{"formula": "ilmenite-type MnGeO3", "case": "under 15 GPa pressure", "xc": "DFT-HSE06", "total magnetic moment per atom [μB/atom]": 0.00}
{"formula": "chromium titanium nitride (CrTiN2)", "sg": "P4/mmm", "case": "uniaxial strain ε = -3% along [001]", "xc": "DFT (LDA)", "total magnetic moment per atom [μB/atom]": 0.57}
{"formula": "Co2NiGe", "sg": "Fm-3m", "xc": "DFT-PBEsol", "total magnetic moment per atom [μB/atom]": 0.59}
{"formula": "nickel gallium boride (Ni21Ga2B6)", "sg": "Fm-3m", "xc": "DFT-PBE", "total magnetic moment per atom [μB/atom]": 0.00}
{"formula": "bismuth iron gallium oxide (Bi2FeGaO6)", "sg": "R3", "xc": "DFT-r2SCAN", "total magnetic moment per atom [μB/atom]": 0.50}
{"formula": "Ni-Au compound Ni3Au", "sg": "R-3m", "case": "[1-100]–[11-20] shear strain: +2.25%", "xc": "DFT-r2SCAN", "total magnetic moment per atom [μB/atom]": 0.53, "experimental value": "unstrained Ni0.75Au0.25 (alloy, Fm-3m): saturation moment per atom 0.32 μB (quenched solid solution, from saturation magnetisation extrapolated to 0 K)"}
{"formula": "copper manganese phosphide (CuMnP)", "sg": "P4/nmm", "case": "uniaxial strain ε = -2.4% along [100]", "xc": "WC", "total magnetic moment per atom [μB/atom]": 0.00}
{"formula": "manganese tin silicide (Mn2SnSi)", "sg": "P-6m2", "xc": "DFT (LDA)", "total magnetic moment per atom [μB/atom]": 0.81}
{"formula": "NiO", "case": "sheet", "xc": "DFT-PBEsol", "total magnetic moment per atom [μB/atom]": 0.49}
{"formula": "CrTi6C4Al", "sg": "P-6m2", "case": "biaxially strained by +1% in the (0001) plane", "xc": "DFT-r2SCAN", "total magnetic moment per atom [μB/atom]": 0.20}
{"formula": "iron tin silicide (Fe2SnSi)", "sg": "P-6m2", "xc": "DFT-PBEsol", "total magnetic moment per atom [μB/atom]": 0.66}
{"formula": "MgMnCr4O8", "sg": "I-4m2", "xc": "DFT-r2SCAN", "total magnetic moment per atom [μB/atom]": 0.36}
{"formula": "iron cobalt boride (Fe3Co5B4)", "sg": "Amm2", "case": "uniaxial strain ε = +3% along [010]", "xc": "DFT-PBE", "total magnetic moment per atom [μB/atom]": 0.91}
{"formula": "Cu2Mn2AsSb", "sg": "P4mm", "xc": "DFT-PBEsol", "remark": "not the ground state", "total magnetic moment per atom [μB/atom]": 1.19}
{"formula": "Cr2PCl", "sg": "P4mm", "xc": "rev-vdW-DF2", "total magnetic moment per atom [μB/atom]": 0.00}
{"formula": "Mn6Co2CN", "sg": "P4/mmm", "xc": "TPSS", "total magnetic moment per atom [μB/atom]": 1.92}
{"formula": "cobalt thallium nitride (Co3TlN)", "sg": "Pm-3m", "case": "ferromagnetic order", "xc": "vdW-DF", "total magnetic moment per atom [μB/atom]": 0.60}
{"formula": "niobium vanadium oxide (NbVO4)", "sg": "I4_1md", "xc": "vdW-DF-cx", "total magnetic moment per atom [μB/atom]": 0.33}
{"formula": "cobalt silicide (Co2Si)", "sg": "P6_3/mmc", "case": "with the lattice vectors of Pd2Si", "xc": "DFT-PBE", "remark": "doubtful", "total magnetic moment per atom [μB/atom]": 0.67}
{"formula": "CoBrCl", "case": "2D form, biaxial strain ε∥ = +1%", "xc": "PW91", "total magnetic moment per atom [μB/atom]": 1.00}
{"formula": "Ag2MnV3O8", "sg": "P31c", "xc": "PBE+U", "total magnetic moment per atom [μB/atom]": 0.57}
{"formula": "Mn-Ni-In-Ga compound Mn2Ni4InGa", "sg": "R-3m", "xc": "DFT-PBEsol", "total magnetic moment per atom [μB/atom]": 1.01, "experimental value": "Mn2Ni4InGa (alloy, Fm-3m): saturation moment per atom 1.034 μB (6 K, SQUID magnetometry)"}
{"formula": "YFeGe2O7", "sg": "C2/m", "xc": "PBE+U", "total magnetic moment per atom [μB/atom]": 0.00}
{"formula": "super-tetragonal BiFeO3", "case": "biaxially strained by +1.6% in the (001) plane", "xc": "mBJ", "total magnetic moment per atom [μB/atom]": 0.00, "experimental value": "BiFeO3 (perovskite): saturation moment per atom 0.01 μB (in a saturating field, 5 K, weak ferromagnetism of canted antiferromagnet, epitaxial film, SQUID magnetometry)"}
{"formula": "CoMnP", "sg": "P-62m", "case": "started as P-62m", "xc": "DFT-PBEsol", "total magnetic moment per atom [μB/atom]": 0.97, "experimental value": "CoMnP (Pnma): saturation moment per atom 1 μB (approximate)"}
{"formula": "CoGeH3", "sg": "Cmcm", "case": "with the lattice vectors of CoSnH3", "xc": "rev-vdW-DF2", "remark": "doubtful", "total magnetic moment per atom [μB/atom]": 0.00}
{"formula": "L10 FePt", "sg": "P4/mmm", "xc": "LAK", "total magnetic moment per atom [μB/atom]": 1.77, "experimental value": "net moment 1.7 μB/atom"}
{"formula": "Cr2MnSb3", "sg": "P-3m1", "case": "+0.5% biaxial strain in the (0001) plane", "xc": "DFT-PBEsol", "total magnetic moment per atom [μB/atom]": 1.34}
{"formula": "CuFeOSe", "sg": "P3m1", "xc": "revPBE", "remark": "not the ground state", "total magnetic moment per atom [μB/atom]": 1.08}
{"formula": "MnSiO3", "sg": "R-3", "case": "on the lattice of MnGeO3", "xc": "MS2", "total magnetic moment per atom [μB/atom]": 0.00}
{"formula": "Pt-Ni compound PtNi2", "sg": "I4/mmm", "xc": "DFT-PBE", "total magnetic moment per atom [μB/atom]": 0.50}
{"formula": "Co-Au-Cu compound CoAu2Cu", "sg": "C2/m", "case": "under 3 GPa pressure", "xc": "DFT-PBE", "total magnetic moment per atom [μB/atom]": 0.43}